Formula; Symmetry; System; experiment; Method; Remark; Result
brucite-type CdH2O2; -; -; CdH2O2 (Cm): volume 9.85 Å³/atom (diffraction); PET-MAD-S 1.6+D3(BJ) (machine-learned potential); -; cell volume per atom 9.8 Å³ per atom
zinc-blende AlP; F-43m, no. 216; (001) in-plane biaxial strain of -1.5%; unstrained AlP (F-43m): Debye temperature 687 K (300 K); PBEsol; -; "polycrystalline longitudinal sound velocity 8.005 km s⁻¹; polycrystalline shear wave velocity 4.372 km s⁻¹; θD from elastic constants 533.7 K"
ordered K1.75Li0.25S; P-43m, no. 215; -; -; LDA; -; formation enthalpy -1.15 eV/atom
3C-SiC; F-43m, no. 216; (001) in-plane biaxial strain of -3.6%; unstrained SiC (zincblende, F-43m): electron mass 0.31 m_e; GFN1-xTB (tight binding); -; electron effective mass m* 0.43 m0
K2PtBr4; P4/mmm, no. 123; +2% (001) biaxial strain, out-of-plane dimension fixed; -; r2SCAN; -; "avg. NN distance rNN 2.740 Å; shortest K–neighbor distance in the first coordination shell 3.446 Å; d_max from K to its first coordination shell 3.446 Å"
CoSbS; P213, no. 198; -; "CoSbS (orthorhombic Pbca): Debye temperature 426 K (single crystal, calorimetric, heat capacity); CoSbS (phase not stated): longitudinal speed of sound 5878 m/s (ultrasonic), transverse speed of sound 3542 m/s (ultrasonic)"; PBEsol; -; "polycrystalline Poisson's ratio ν (Hill average) 0.221; polycrystalline longitudinal sound velocity 5.915 km s⁻¹; polycrystalline shear wave velocity 3.539 km s⁻¹; θD from elastic constants 463.9 K"
HfGeO4; I41md, no. 109; -; -; r2SCAN; doubtful: it includes the strain energy of another functional's geometry; formation enthalpy -2.79 eV/atom
RbO3Br; R3m, no. 160; (0001) in-plane biaxial strain of +1%; -; WC; -; "strain energy 0.431 meV per atom; mean in-plane normal stress in the tension-positive convention 0.407 GPa"
ordered In0.5Ga0.5N; R-3m, no. 166; +1% [0001] uniaxial strain; -; PBEsol; -; "C33 410.2 GPa; C44 102.8 GPa; strain energy 1.167 meV per atom; applied uniaxial stress (σ > 0 for tension) 3.712 GPa; polycrystalline Poisson's ratio ν (Hill average) 0.294; polycrystalline longitudinal sound velocity 6.314 km s⁻¹"
cubic BP; -; -1% [110] uniaxial strain; unstrained BP (cubic, F-43m): density 2.97 g/cm³ (theoretical density); PBEsol; -; "density 3.026 g/cm3; avg. NN distance rNN 1.949 Å; shortest P–neighbor distance in the first coordination shell 1.949 Å; d_max from P to its first coordination shell 1.957 Å; average transverse strain 0.122 %"
tetragonal BaO2; I4/mmm; at 2.5 GPa; -; r2SCAN; -; electron effective mass m* 0.53 m0
rock-salt ScN; Fm-3m; -; ScN (Fm-3m): highest zone-centre phonon 340.7 cm⁻¹ (film, spectroscopic ellipsometry); PBEsol; without LO-TO splitting; top zone-centre optical mode 305 cm^-1
B2 CoAl; Pm-3m; +1.5% uniaxial strain along [110]; -; r2SCAN; -; lowest ω_opt(Γ) (< 0 if imaginary) 330.8 cm^-1
γ-TiAl; P4/mmm; -; TiAl (phase not stated): resistivity 48.5 μΩ cm (fused sample); r2SCAN; -; "300 K lattice-scattering resistivity in the basal plane 14.52 micro-ohm cm; phonon-induced electrical resistivity in the c direction at room temperature 26.57 micro-ohm cm; e-ph coupling constant 0.384; 300 K electron mean free path 6.109 nm"
antifluorite K2S; -; -; volume 33.65 Å³/atom (diffraction); PW91; -; cell volume per atom 34.2 Å³ per atom
wurtzite ZnO; P63mc; at 12 GPa; "ZnO (P63mc) at ambient pressure: electron mobility 150 cm²/(V s) (in the basal plane); ZnO (wurtzite, P63mc) at ambient pressure: electron mobility 200 cm²/(V s) (bulk), electron mobility 170 cm²/(V s) (single crystal, along c, 300 K, Hall mobility)"; PBEsol on HSE06 bands+SOC; -; "isotropic average of the electron mobility at room temperature 227.8 cm²/(V s); mobility of electrons within the basal plane at room temperature 250.7 cm²/(V s); μe,∥c (300 K) 181.8 cm²/(V s)"